At the revTPSS level, SnPbSi [Cm] shows a density of electronic states g(E) within roughly 0.2 eV on either side of the Fermi level of 0.121 states/eV per atom.
According to r2SCAN, NbRuO4 [Cmmm] (+0.5% biaxial strain in the (010) plane) (remark: doubtful: the average over energy may be far from the value at the Fermi level itself, and can even change the other way) has a density of electronic states g(E) within roughly 0.2 eV on either side of the Fermi level of 0.586 states/eV per atom.
At the PBEsol level, WMo2 [P-3m1] (-1% biaxial strain in the (0001) plane) shows a density of electronic states g(E) within roughly 0.2 eV on either side of the Fermi level of 0.555 states/eV per atom, an average electron speed at the Fermi level of 7.688 10⁵ m/s and a mean in-plane stress (negative in compression) of -4.562 GPa.
According to r2SCAN+rVV10, WNbSSe3 [P3m1] ((0001)-plane biaxial strain: +1%) has a density of electronic states g(E) within roughly 0.2 eV on either side of the Fermi level of 0.481 states/eV per atom.
According to PBEsol, Hf4CN3 [Cmmm] has a density of electronic states g(E) within roughly 0.2 eV on either side of the Fermi level of 0.249 states/eV per atom.
According to PBE, Na6CTe [Pmmm] has a density of electronic states g(E) within roughly 0.2 eV on either side of the Fermi level of 0.259 states/eV per atom.
According to revPBE, InAuTeSe [R3m] (in the unit cell of AuBiTeSe) has a density of electronic states g(E) within roughly 0.2 eV on either side of the Fermi level of 0.702 states/eV per atom and an average electron speed at the Fermi level of 5.222 10⁵ m/s.
According to PBEsol, MoAlN2 [P-3m1] has a density of electronic states g(E) within roughly 0.2 eV on either side of the Fermi level of 0.278 states/eV per atom and an average electron speed at the Fermi level of 6.557 10⁵ m/s.
At the PBEsol level, an atomically thin sheet of ZrSeTe shows a density of electronic states g(E) within roughly 0.2 eV on either side of the Fermi level of 0.278 states/eV per atom and a mean 2D Young's modulus of 47.21 N/m.
At the r2SCAN level, TiMoCoAl5 [P4/mmm] (+1.5% uniaxial strain along [100]) shows a density of electronic states g(E) within roughly 0.2 eV on either side of the Fermi level of 0.611 states/eV per atom.
According to r2SCAN, MoTi4CN4 [Imm2] has a density of electronic states g(E) within roughly 0.2 eV on either side of the Fermi level of 0.445 states/eV per atom.
At the PBE level, Mg2Li [P-3m1] shows a density of electronic states g(E) within roughly 0.2 eV on either side of the Fermi level of 0.438 states/eV per atom.
At the r2SCAN level, CrB-type CaSi [Cmcm] (pressurized to 6 GPa) shows a density of electronic states g(E) within roughly 0.2 eV on either side of the Fermi level of 0.375 states/eV per atom.
According to LDA, SiC [P63/mmc] has a density of electronic states g(E) within roughly 0.2 eV on either side of the Fermi level of 0.108 states/eV per atom and a ΔE relative to P63mc (form 1) of 725.1 meV/atom.
At the LDA level, Sb [Pm-3m] (at 1 GPa) (remark: doubtful) shows a density of electronic states g(E) within roughly 0.2 eV on either side of the Fermi level of 0.494 states/eV per atom.
According to PW91, GaInNAs [R3m] has a density of electronic states g(E) within roughly 0.2 eV on either side of the Fermi level of 0.106 states/eV per atom.
At the PBEsol level, a sheet of HfTe2 (+2% biaxial strain in its plane) (remark: doubtful) shows a density of electronic states g(E) within roughly 0.2 eV on either side of the Fermi level of 0.175 states/eV per atom.
According to PBE, K2AgF4 [Cmmm] (remark: doubtful: the average over energy may be far from the value at the Fermi level itself, and can even change the other way) has a density of electronic states g(E) within roughly 0.2 eV on either side of the Fermi level of 0.723 states/eV per atom.
According to PBEsol, MoWSb2 [P-6m2] has a density of electronic states g(E) within roughly 0.2 eV on either side of the Fermi level of 0.538 states/eV per atom and an average electron speed at the Fermi level of 4.817 10⁵ m/s.
According to PBE, AlTaCSi [R3m] has a density of electronic states g(E) within roughly 0.2 eV on either side of the Fermi level of 0.269 states/eV per atom and an average electron speed at the Fermi level of 6.313 10⁵ m/s.
According to LDA (VWN), Cd3ScC [Pm-3m] (in the unit cell of ScAg3C) (remark: doubtful) has a density of electronic states g(E) within roughly 0.2 eV on either side of the Fermi level of 0.373 states/eV per atom.
At the PBE level, Nb2V2CN3 [Imm2] (+3% uniaxial strain along [001]) shows a density of electronic states g(E) within roughly 0.2 eV on either side of the Fermi level of 0.499 states/eV per atom.
At the PBE level, Pd [Fm-3m] (+2% biaxial strain in the (001) plane, other dimensions held) shows a density of electronic states g(E) within roughly 0.2 eV on either side of the Fermi level of 2.332 states/eV per atom, an average electron speed at the Fermi level of 2.683 10⁵ m/s, an elastic strain energy of 13.98 meV/atom and a mean in-plane stress (negative in compression) of 6.326 GPa.
According to r2SCAN+rVV10, NbN [F-43m] (on the lattice of HfN) has a density of electronic states g(E) within roughly 0.2 eV on either side of the Fermi level of 0.754 states/eV per atom.
At the GFN1-xTB (tight binding) level, an atomically thin sheet of NbSe2 (uniaxial strain of +3% parallel to the shortest primitive vector) shows a density of electronic states g(E) within roughly 0.2 eV on either side of the Fermi level of 1.232 states/eV per atom, an elastic strain energy of 1.905 meV/atom and a uniaxial stress as force per unit width (positive for tension) of 0.788 N/m.
At the PBEsol level, SnSi2CGe2 [Imm2] ((001)-plane biaxial strain: +2.4%) shows a density of electronic states g(E) within roughly 0.2 eV on either side of the Fermi level of 0.217 states/eV per atom, an elastic strain energy of 8.594 meV/atom and a mean in-plane stress (negative in compression) of 3.018 GPa.
At the PBEsol level, Al4CaSrSi4 [P2/m] ((001) biaxial strain, ε∥ = -3%, ε⊥ = 0) (remark: doubtful) shows a density of electronic states g(E) within roughly 0.2 eV on either side of the Fermi level of 0.113 states/eV per atom.
At the PBE level, PdPtSi2 [Pmn21] (pressurized to 12 GPa) shows a density of electronic states g(E) within roughly 0.2 eV on either side of the Fermi level of 0.229 states/eV per atom.
According to r2SCAN, hcp Fe [P63/mmc] (remark: doubtful) has a density of electronic states g(E) within roughly 0.2 eV on either side of the Fermi level of 1.200 states/eV per atom and an average electron speed at the Fermi level of 3.720 10⁵ m/s.
According to rSCAN, Ni [Fm-3m] has a density of electronic states g(E) within roughly 0.2 eV on either side of the Fermi level of 1.248 states/eV per atom, an average electron speed at the Fermi level of 3.542 10⁵ m/s, a spin polarization near the Fermi level of -77.03 % and a maximum local spin moment of 0.792 μB. Experiment gives Ni (Fm-3m) an ordered moment of 0.6 μB (for Ni, reduced to saturation at 0 K).
According to revPBE, HfTiN2 [P4/mmm] (+2% biaxial strain in the (001) plane, other dimensions held) has a density of electronic states g(E) within roughly 0.2 eV on either side of the Fermi level of 0.458 states/eV per atom, an average electron speed at the Fermi level of 6.749 10⁵ m/s and a mean in-plane stress (negative in compression) of 11.31 GPa.
At the PBEsol level, MgCuFeMo [P4mm] (in the unit cell of MoFeCuIn) shows a density of electronic states g(E) within roughly 0.2 eV on either side of the Fermi level of 0.853 states/eV per atom, an average electron speed at the Fermi level of 2.364 10⁵ m/s, a spin polarization near the Fermi level of -19.18 % and a maximum local spin moment of 2.092 μB.